{"compound": "Ca2ScTaO6", "space_group": "Pmm2", "method": "MACE-MPA-0 (machine-learned potential)", "remark": "without LO-TO splitting", "highest optical phonon frequency at Γ [cm-1]": 794}
{"compound": "alpha-GeTe", "space_group": "R3m", "method": "revPBE", "remark": "without LO-TO splitting", "highest optical phonon frequency at Γ [cm-1]": 165, "experiment": "highest zone-centre phonon = 127 cm⁻¹ (rhombohedral ferroelectric, Raman scattering)"}
{"compound": "AlScYN3", "space_group": "P3m1", "method": "GGA-PBEsol", "remark": "without LO-TO splitting", "highest optical phonon frequency at Γ [cm-1]": 680}
{"compound": "AlIn3P3Sb", "space_group": "Amm2", "method": "LDA", "remark": "without LO-TO splitting", "highest optical phonon frequency at Γ [cm-1]": 413}
{"compound": "Ba2BiNbO6", "space_group": "Amm2", "method": "SevenNet-0+D3(BJ) (machine-learned potential)", "remark": "without LO-TO splitting", "highest optical phonon frequency at Γ [cm-1]": 736}
{"compound": "CaF2", "space_group": "P42/mnm", "system": "(001) in-plane biaxial strain of +3.6%", "method": "GGA-PBE", "remark": "without LO-TO splitting", "highest optical phonon frequency at Γ [cm-1]": 381, "experiment": "unstrained CaF2 (fluorite, Fm-3m): highest zone-centre phonon = 323 cm⁻¹ (single crystal, 300 K, Raman spectroscopy)"}
{"compound": "RuWSi", "space_group": "P-62m", "method": "PET-OMat-S (machine-learned potential)", "remark": "without LO-TO splitting", "highest optical phonon frequency at Γ [cm-1]": 429}
{"compound": "HfSiO4", "space_group": "I41/amd", "method": "r²SCAN", "remark": "without LO-TO splitting", "highest optical phonon frequency at Γ [cm-1]": 1026, "experiment": "highest zone-centre phonon = 1022 cm⁻¹ (powder, Raman spectroscopy)"}
{"compound": "InGaSe3", "space_group": "R-3", "method": "GGA-PBE", "remark": "without LO-TO splitting", "highest optical phonon frequency at Γ [cm-1]": 200}
{"compound": "PdPtRb4F12", "space_group": "R-3m", "method": "PET-MAD-S 1.6 (machine-learned potential)", "remark": "without LO-TO splitting", "highest optical phonon frequency at Γ [cm-1]": 620}
{"compound": "HfSiSe", "space_group": "P4/nmm", "system": "+2% biaxial strain in the (001) plane, other dimensions held", "method": "GGA-PBEsol", "remark": "without LO-TO splitting", "highest optical phonon frequency at Γ [cm-1]": 324}
{"compound": "NaKH4N2", "space_group": "Pm", "method": "PET-OMat-S (machine-learned potential)", "remark": "without LO-TO splitting", "highest optical phonon frequency at Γ [cm-1]": 3385}